GGA-PBEsol gives cubic double perovskite Sr2CaWO6 (at a pressure of 8 GPa) a lattice parameter a of 8.071 angstrom, a ρ of 6.255 g/cc, a mean nearest-neighbour (NN) spacing of 2.109 angstrom, a shortest Sr–neighbor distance in the first coordination shell of 2.856 angstrom, a maximum first-shell Sr–neighbour separation r_max of 2.856 angstrom and a ΔV/V of -5.304 %.
GGA-PBE gives Ce2ZrO6 (P-3m1) (-0.8% (0001) biaxial strain) an ε(0) of 59.7.
GGA-PBE gives Sr3HfTi2O9 (P4/mmm) (uniaxial strain ε = +2.4% along [001]) an electron effective mass m* of 0.62 m_e.
GFN1-xTB (tight binding) gives titanium dioxide-II (Pbcn) (uniaxial strain ε = -1% along [010]) a mean atomic volume of 9.1 A^3/atom. When unstrained TiO2 (P42/mnm) is measured, the volume is 10.38 Å³/atom (diffraction).
PBE+D3(BJ) predicts that aluminum thiophosphate (P-42c) (+2% (001) biaxial strain) (remark: without LO-TO splitting) has a maximum zone-center phonon frequency (no LO-TO splitting) of 574 1/cm.
LDA+SOC predicts that PdPtNi2Si4 (Pm) has an electronic DOS in a window of about ±0.2 eV centered on the Fermi energy of 0.270 states/eV per atom.
r²SCAN predicts that HfCrC2 (P4/mmm) (remark: not the ground state) has a bulk modulus K of 229 GPa.
GGA-PBE gives AlInGa2O6 (Cm) (remark: doubtful) an orientationally averaged effective hole mass (harmonic average) of 0.788 m_e.
PET-OMat-S (machine-learned potential) gives TaNbCN (P-6) a modulus of rigidity (Hill average) of 152.8 GPa, a Young's modulus (Voigt–Reuss–Hill average) of 386.7 GPa, a C11 of 453.9 GPa, a C12 of 201.0 GPa, a C13 of 142.4 GPa and a C33 of 598.9 GPa.
GGA-PBEsol predicts that In3P2As (Pmm2) has a ΔEf of -0.19 eV atom⁻¹.
GGA-PBEsol predicts that CdZnS2 (P3m1) (+2% uniaxial strain along [0001], other dimensions held) has a mean nearest-neighbour (NN) spacing of 2.400 angstrom, a shortest Zn–neighbor distance in the first coordination shell of 2.336 angstrom and a maximum first-shell Zn–neighbour separation r_max of 2.390 angstrom.
GGA-PBEsol gives YScAuGa (F-43m) a ΔEf of -0.71 eV atom⁻¹.
GGA-PBE predicts that Mn6IrPt (P-6m2) has an electronic DOS in a window of about ±0.2 eV centered on the Fermi energy of 0.787 states/eV per atom.
DFT-LDA gives 1T-titanium diselenide (P-3m1) (+1% (0001) biaxial strain) (remark: doubtful: the average over energy may be far from the value at the Fermi level itself, and can even change the other way) an electronic DOS in a window of about ±0.2 eV centered on the Fermi energy of 0.341 states/eV per atom.
EAM (force field) gives PdAu (R-3m) (-0.5% (0001) biaxial strain) a mean atomic volume of 15.8 A^3/atom.
BLYP gives AgAsF4 (Cmmm) (at a pressure of 8 GPa) a mean atomic volume of 15.3 A^3/atom.
SevenNet-l3i5 (machine-learned potential) gives HfGe2SiO8 (Pmmm) a bulk modulus K of 221 GPa.
SevenNet-l3i5+D3(BJ) (machine-learned potential) gives LiBiSCl2 (Cmcm) a ΔEf of -1.23 eV atom⁻¹.
DFT-LDA predicts that L10 NiFe (P4/mmm) (uniaxial strain ε = +2% along [001]) has a net magnetization of 1.43 μB/atom. Experiment gives unstrained Fe0.5Ni0.5 (alloy, Fm-3m) a saturation moment per atom of 1.69 μB (experimental value quoted from Swartzendruber et al.).
DFT-LDA predicts that AsP2 (P21/m) has an electronic DOS in a window of about ±0.4 eV centered on the Fermi energy of 0.328 states/eV per atom.
GGA-PBE gives Hf6TaSi7 (C2/m) a mean atomic volume of 18.9 A^3/atom.
GGA-PBE gives KLaZr2O6 (Amm2) a mean atomic volume of 14.5 A^3/atom.
GGA-PBEsol predicts that Al6P5N (P31m) (-1.2% biaxial strain in the (0001) plane) (remark: without LO-TO splitting) has a maximum zone-center phonon frequency (no LO-TO splitting) of 612 1/cm.
GGA-PBE gives NbMn (R-3m) a ΔEf of 0.28 eV atom⁻¹.